Computed values

ZnHg2Cd2Te5 in Imm2, no. 44 by DFT (LDA) => volume per atom 32.3 A^3/atom
Al5GaN4As2 in P3m1, no. 156, +1.5% equibiaxial strain in (0001) by DFT-PBE => volume per atom 14.7 A^3/atom
NiFeTe2 in P-3m1, no. 164, -3.6% equibiaxial strain in (11-20) by SevenNet-0 (machine-learned potential) => volume per atom 17.6 A^3/atom
zinc blende CdO by rSCAN => volume per atom 16.2 A^3/atom [measured: CdO (Fm-3m): volume = 12.94 Å³/atom (diffraction)]
Hg2CdSe3 in C222, no. 21 by DFT-PBEsol => volume per atom 29.3 A^3/atom
SnHfO4 in P-4m2, no. 115 by DFT-PBE => volume per atom 11.7 A^3/atom
B4Ge in R-3m, no. 166 by LAK => volume per atom 9.9 A^3/atom
Nb2Ti2ZrHfN6 in P3m1, no. 156, -2.4% equibiaxial strain in (0001) by MACE-MPA-0 (machine-learned potential) => volume per atom 10.6 A^3/atom
Mo3Nb2TiN6 in P3m1, no. 156 by DFT (r2SCAN) => volume per atom 10.2 A^3/atom
ZnPtCd2 in P4/mmm, no. 123 by SevenNet-l3i5 (machine-learned potential) => volume per atom 18.3 A^3/atom
GeSiO4 in I-4, no. 82 by optB88-vdW => volume per atom 14.3 A^3/atom
ZrHf2CN2 in Imm2, no. 44, +2% equibiaxial strain in (001) by PET-OMAD-S (machine-learned potential) => volume per atom 12.1 A^3/atom